Cd3Zn5O8 [P3m1], Al substituting for Zn (site 5 of 5), 1 in 15 by DFT-r2SCAN => substitution energy E_sub -3.5 eV
Ta₈Cd₂C₄AsP [Imm2, orthorhombic] by optPBE-vdW => density of states within about 0.4 eV of the Fermi energy 0.324 states/eV per atom
CsLiCdO2 [P-1] by SCAN+rVV10 (remark: doubtful) => mh* (harmonic average over directions) 2.598 m_e
InS, Ga substituting for In in a sheet, 1 in 18 by PBEsol+D3(BJ) => electron affinity χ 4.4 eV
ScInN2 [C2/c], Sn substituting for In, 1 in 8 by DFT-PBEsol => calculated widest DOS gap near the Fermi level EF 1.315 eV, calculated energy gap between occupied and unoccupied states 0.000 eV
Au5Ag, (10-10) film, about 9 Å thick ({11-20} on the underlying hexagonal axes), with Ni for the outermost Au by DFT-r2SCAN => calculated band gap 0.0 eV
Ag₂AlBSe₄ (100) surface [I-4, tetragonal], 14.4 Å thick film by DFT-r2SCAN => electron affinity χ 4.7 eV
Zr₄NiCu [P4/mcc, tetragonal], neutral v(Zr), 24-atom supercell, referenced to the pure elements by DFT-HSE06 (remark: doubtful: it includes the strain energy of another functional's geometry) => formation energy 2.2 eV
ordered Ta₀.₂Nb₀.₈ (001) surface [I4/m, tetragonal], 8.2 Å thick film by DFT-r2SCAN => mean nearest-neighbor separation 2.742 Å, film thickness (nucleus to nucleus) 6.222 Å, minimum interatomic distance 2.703 Å
WFe₃ [Pm-3m, cubic] by DFT-r2SCAN => net magnetization 1.0 μ_B/atom
InGa₅P₆ [Pm, monoclinic], neutral v(Ga) (site 2 of 5), 24-atom supercell, referenced to the pure elements by r2SCAN+D3(BJ)-ATM => formation energy 4.7 eV
CdSiP₂ [I-42d, tetragonal], Pd(Cd), 1 of 10 replaced by DD-r2SCANH => calculated widest DOS gap near the Fermi level EF 1.006 eV, calculated energy gap between occupied and unoccupied states 1.006 eV; vs experimental value: undoped CdSiP2 (I-42d): band gap = 2.2 eV
ordered CoGe₀.₃₇₅Si₀.₆₂₅ [R3, rhombohedral], neutral Co(Ge), 64-site supercell by DFT-r2SCAN (remark: doubtful: the result may have an error that comes from the set-up or the analysis) => mean outward NN displacement Δr around the defect -0.019 Å
3R-InSe, Zn(Se) (site 2 of 2), 1 of 14 replaced by DD-PBE0 => net spin magnetic moment per cell 0.000 μ_B, maximum spin magnetic moment on a single atom 0.000 μ_B
CaP [P-62m, hexagonal], Sb(P) (site 2 of 2), 1 of 36 replaced by r2SCAN+SOC (remark: doubtful: it includes the strain energy of another functional's geometry) => substitution energy E_sub 0.8 eV
K₃ScH₅F [P1, triclinic] by DFT-PBEsol => electron effective mass 1.26 m_e
MnCu₄S₅ (100) surface [I-4, tetragonal], 4.0 Å thick film by DFT-HSE06 => net magnetization 0.2 μ_B/atom
HfSn₄S₉Se [Cm, monoclinic], 2D slab, 2L by HSE06+D3(BJ) => calculated smallest direct gap 1.830 eV, mh* (harmonic average over directions) 0.316 m_e
Sr2Ti2AsSbOF2 [I4mm] by DFT-r2SCAN => density of states within about 0.2 eV of the Fermi energy 0.409 states/eV per atom
ScRhPtIn (100) surface [I-4m2, tetragonal], 10.7 Å thick film by DFT-PBEsol => surface energy per unit area 1.7 J/m^2
MnP-type ZrTe [Pnma, orthorhombic] by DFT-PBEsol => atomic volume 24 A^3/atom; vs experimental value: volume = 24.20 Å³/atom (293 K, diffraction)
YIrO₄ [P2₁/c, monoclinic] by SCAN+rVV10 => density of states within about 0.4 eV of the Fermi energy 0.566 states/eV per atom
InBi₄Se₇ [P-3m1, trigonal] by r2SCAN+SOC => density of states within about 0.4 eV of the Fermi energy 0.284 states/eV per atom
ordered W₀.₅Mo₀.₅S₀.₅Se₁.₅ [P2₁/m, monoclinic] by r2SCAN+D3(BJ) => ΔEf -0.8 eV atom⁻¹
TiSnS₄ [P222₁, orthorhombic] by DFT-HSE06 => calculated widest DOS gap near the Fermi level EF 2.568 eV, calculated energy gap between occupied and unoccupied states 2.568 eV
TiMo₂Al [F-43m, cubic], Ga(Al), 1 of 16 replaced by DFT-HSE06 => density of states within about 0.4 eV of the Fermi energy 0.742 states/eV per atom
ordered Mg₂.₅Zn₀.₅Ga [P6₃/mmc, hexagonal], Cu(Zn), 1 of 6 replaced by DFT-PBEsol (remark: doubtful) => substitution energy E_sub -0.2 eV
HfZrMoRh [F-43m, cubic], Ni(Rh), 1 of 8 replaced by DFT-PBEsol => density of states within about 0.4 eV of the Fermi energy 0.792 states/eV per atom
Al₂Ge₂O₇ (001) surface [C2/c, monoclinic], 4.6 Å thick film by DFT-r2SCAN => calculated smallest direct gap 4.016 eV
Zr₆PtPd [I4/mmm, tetragonal] by EAM (force field) => atomic volume 22 A^3/atom
K₃BiAs₆Se₁₂ [P-3, trigonal], neutral v(K) (12-fold site), 44-site supercell by DFT-HSE06 => calculated widest DOS gap near the Fermi level EF 2.071 eV, calculated energy gap between occupied and unoccupied states 0.000 eV
K₂CuPbN₆O₁₂ [Fmmm, orthorhombic], neutral Cuᵢ, 44-atom supercell, referenced to the pure elements by DFT-PBEsol (remark: doubtful) => formation energy 1.5 eV